Q: What does DFT (PBEsol) give for the Al<sub>Si</sub> defect (site 2 of 3) in GeSi<sub>5</sub> (No. 119) (1 of 25 replaced)?
A: The unit cell dimension a is 3.887 Å, the length of lattice vector c is 16.39 Å, the ⟨d<sub>NN</sub>⟩ (dopant site, 4-fold coordination) is 2.433 Å and the volumetric strain based on volume per atom is 0.894 %.

Q: What does DFT (r2SCAN) give for ZnZrF6 (Fm-3m)?
A: The unit cell dimension a is 8.054 Å.

Q: What does DFT (PBEsol) give for NiCoSi<sub>4</sub> (No. 59)?
A: The unit cell dimension a is 3.767 Å, the b-axis length is 5.341 Å and the length of lattice vector c is 7.545 Å.

Q: What does DFT (PBEsol) give for Cs2AgSbBr6 double perovskite (Fm-3m)?
A: The unit cell dimension a is 11.08 Å.
In the lab, Cs2AgSbBr6 (Fm-3m) shows a = 11.158 Å (single crystal, single-crystal X-ray diffraction).

Q: What does DFT (PBE) give for N substituting for O in Cu2O (Pn-3m) (1 in 8)?
A: The unit cell dimension a is 4.316 Å, the ⟨d<sub>NN</sub>⟩ (dopant site, 4-fold coordination) is 1.826 Å and the volumetric strain based on volume per atom is -0.577 %.

Task: estimate the DFT (PBEsol) result for AgCaP (No. 189).
Answer: unit cell dimension a 6.923 Å, length of lattice vector c 4.144 Å, density ρ 5.181 g/cm3, average nearest-neighbor distance 2.718 Å and average nearest-neighbor distance around P (CN = 9) 2.812 Å
In the lab, it shows a = 7.043, c = 4.161 Å (hexagonal ordered-Fe2P type, 300 K, powder XRD).

Task: estimate the DFT (PBE) result for Zn<sub>3</sub>CdSe<sub>4</sub> (No. 215).
Answer: unit cell dimension a 5.853 Å, density ρ 5.171 g/cm3, average nearest-neighbor distance 2.518 Å and average nearest-neighbor distance around Zn (CN = 4) 2.499 Å

Q: What does DFT (PBEsol) give for the Cu<sub>Ni</sub> defect in NiPtGe (No. 59) (x_Cu = 25%)?
A: The unit cell dimension a is 2.798 Å, the b-axis length is 3.754 Å, the length of lattice vector c is 7.898 Å, the ⟨d<sub>NN</sub>⟩ (dopant site, 13-fold coordination) is 2.666 Å and the volumetric strain based on volume per atom is 1.172 %.

Task: estimate the DFT (PBEsol) result for PaNa<sub>3</sub>F<sub>8</sub> (No. 139).
Answer: unit cell dimension a 5.452 Å and length of lattice vector c 10.87 Å
Experiment gives it a = 5.441, c = 10.848 Å (100 K, diffraction).

Task: estimate the DFT (PBEsol) result for Si<sub>2</sub>CGe (No. 1).
Answer: unit cell dimension a 3.403 Å, b-axis length 6.019 Å and length of lattice vector c 9.413 Å

Q: What does DFT (r2SCAN) give for cubic CsPbBr3 (Pm-3m)?
A: The unit cell dimension a is 5.935 Å, the density ρ is 4.604 g/cm3, the average nearest-neighbor distance is 3.214 Å and the average nearest-neighbor distance around Br (CN = 2) is 2.968 Å.
As measured, it has a = 5.874 Å (perovskite, high-temperature form). As measured, CsPbBr3 (orthorhombic, Pnma) has a density of 4.87 g/cm³ (300 K).

Q: What does DFT (r2SCAN) give for Al<sub>4</sub>Ga<sub>4</sub>P<sub>5</sub>As<sub>3</sub> (No. 8)?
A: The unit cell dimension a is 25.69 Å, the b-axis length is 3.920 Å and the length of lattice vector c is 6.789 Å.

Task: estimate the DFT (PBE) result for AgLiH<sub>3</sub> (No. 161).
Answer: unit cell dimension a 4.994 Å, length of lattice vector c 13.30 Å, density ρ 4.087 g/cm3, average nearest-neighbor distance 1.917 Å and shortest nearest-neighbor distance 1.857 Å

Task: estimate the DFT (PBEsol) result for Sr2HfZrN4 (C2/m).
Answer: unit cell dimension a 11.90 Å, b-axis length 3.334 Å, length of lattice vector c 5.775 Å, density ρ 7.362 g/cm3, average nearest-neighbor distance 2.335 Å and conventional unit cell angle β 99.31 °

Q: What does DFT (PBE) give for the Li<sub>Mg</sub> defect in MgGaInO<sub>4</sub> (No. 160) (1 of 4 replaced)?
A: The unit cell dimension a is 3.387 Å, the length of lattice vector c is 25.53 Å, the ⟨d<sub>NN</sub>⟩ (dopant site, 4-fold coordination) is 2.039 Å and the volumetric strain based on volume per atom is -0.016 %.

Q: What does DFT (PBE) give for Ge7Si (Amm2)?
A: The unit cell dimension a is 4.056 Å, the b-axis length is 8.106 Å and the length of lattice vector c is 11.43 Å.